Computed values

Crystal	Space group	Case	experimental value	Theory	Result
AuLiI₄	P1̄, triclinic	-	-	r2SCAN+rVV10	net spin moment 0.0 μB per atom
Na3AgO2	Ibam	-	volume = 14.68 Å³/atom (diffraction)	r2SCAN meta-GGA	atomic volume 14 Å^3/atom
ZrYI₆	P1̄, triclinic	-	-	r2SCAN+rVV10	atomic volume 40 Å^3/atom
Be₁₁C₄N₂	C2/m, monoclinic	-	-	HSE06 hybrid DFT	calculated smallest valence-to-conduction band separation at the same k-point 2.57 eV
Bi₂AgNa₅	I4̄2d, tetragonal	-	-	HSE06 hybrid DFT	calculated bandgap 0.0 eV
wurtzite aluminum nitride	P6₃mc, hexagonal	-	density = 3.26 g/cm³ (wurtzite, 300 K), cohesive energy = 5.8 eV per atom (hexagonal, atomization energy from thermochemical data at 298 K)	r2SCAN meta-GGA	ρ 3.27 g/cm^3; energy above the lowest-energy combination of other phases -1623 meV atom⁻¹; cohesive energy of the solid 5.82 eV atom⁻¹
K2Ag2GeSe4	C2/c	-	K2Ag2GeSe4 (orthorhombic): density = 4.56 g/cm³ (X-ray density)	r2SCAN meta-GGA	ρ 4.51 g/cm^3; energy above the lowest-energy combination of other phases 12 meV atom⁻¹; cohesive energy of the solid 3.12 eV atom⁻¹
Al₈YLi₄	I4/mmm, tetragonal	-	-	DFT (PBE)	atomic volume 18 Å^3/atom
NiFeVO4	Imma	-	NiFeVO4 (spinel, Fd-3m): saturation moment per atom = 0.1 μB	r2SCAN+U	net spin moment 0.1 μB per atom
Re₇La₂	R3̄m, rhombohedral	-	-	r2SCAN meta-GGA	atomic volume 19 Å^3/atom
K2(N3)Br	P4/mbm	-	-	r2SCAN meta-GGA	atomic volume 21 Å^3/atom
CsTi2OTe2	P4/mmm	double counting: fixed, kelvin: 300	-	PBEsol+DMFT at 300 K with a fixed double counting	magnetic-ion share of the DMFT DOS at the gap edge where that share is smaller (0 if gapless or if a wide band sets the gap) 0.0 %
BiLi₃F₆	P2₁/m, monoclinic	-	-	r2SCAN meta-GGA	net spin moment 0.0 μB per atom
Hf₂CdCs₂O₆	I4/mmm, tetragonal	-	-	HSE06 hybrid DFT	atomic volume 18 Å^3/atom
MgSr₂As₂	Cmc2₁, orthorhombic	-	-	HSE06 hybrid DFT	calculated smallest valence-to-conduction band separation at the same k-point 1.88 eV
Li₁₄Si₃O₁₃	C2, monoclinic	-	-	r2SCAN meta-GGA	ρ 2.39 g/cm^3; energy above the lowest-energy combination of other phases 33 meV atom⁻¹; cohesive energy of the solid 4.90 eV atom⁻¹
ZrMgLi₂O₄	P2/c, monoclinic	-	-	HSE06 hybrid DFT	calculated smallest valence-to-conduction band separation at the same k-point 6.24 eV
NH₃SO₂	C2, monoclinic	-	-	r2SCAN+D4	ρ 1.91 g/cm^3; energy above the lowest-energy combination of other phases 141 meV atom⁻¹
Nb₃ScO₆	R3̄, rhombohedral	-	-	DFT (PBE)	atomic volume 14 Å^3/atom
UO3	P2/m	-	UO3 (phase not stated): band gap = 2.3 eV	HSE06 hybrid DFT	calculated bandgap 3.6 eV
Zr₃HfC₃N	R3m, rhombohedral	-	-	r2SCAN meta-GGA	atomic volume 13 Å^3/atom
RuCsSe₂	C2/m, monoclinic	-	-	r2SCAN meta-GGA	net spin moment 0.0 μB per atom
Pd₂CoFe	I4/mmm, tetragonal	-	-	r2SCAN meta-GGA	ΔHf -0.1 eV atom⁻¹
Al₂Pt₂K	I4/mmm, tetragonal	-	-	r2SCAN meta-GGA	net spin moment 0.0 μB per atom
Ir₂Zr₄N	Fd3̄m, cubic	-	-	r2SCAN meta-GGA	ρ 10.58 g/cm^3; energy above the lowest-energy combination of other phases -15 meV atom⁻¹; cohesive energy of the solid 7.17 eV atom⁻¹; electronic DOS g(EF) 0.74 per eV per atom
TiMo	Fd-3m	-	-	r2SCAN meta-GGA	highest magnetic moment on any atom 0.80 Bohr magnetons; magnetic polarization J 0.37 T; Fermi-level spin polarization magnitude 27 %; ferromagnetic stabilization energy relative to the lowest competing magnetic order 11.6 meV per magnetic atom
Cs2ScTa3O10	Cm	-	-	r2SCAN meta-GGA	ΔHf -3.1 eV atom⁻¹
elpasolite BiNaRb₂F₆	-	-	-	HSEsol	net spin moment 0.0 μB per atom
AgKRb₂F₆	P2₁/c, monoclinic	-	-	r2SCAN meta-GGA	energy required to liberate one F₂ molecule 2.99 eV per molecule; first-step weight loss due to F₂ release 4.4 %
VCrMnO₄	Imma, orthorhombic	-	-	r2SCAN meta-GGA	ρ 4.89 g/cm^3; energy above the lowest-energy combination of other phases 5 meV atom⁻¹; cohesive energy of the solid 5.66 eV atom⁻¹
KFePdF6	Pmmm	-	-	r2SCAN+U	atomic volume 15 Å^3/atom
CoNa₂O₃	Cmcm, orthorhombic	-	-	HSE06 hybrid DFT	calculated smallest valence-to-conduction band separation at the same k-point 3.10 eV; ρ 2.66 g/cm^3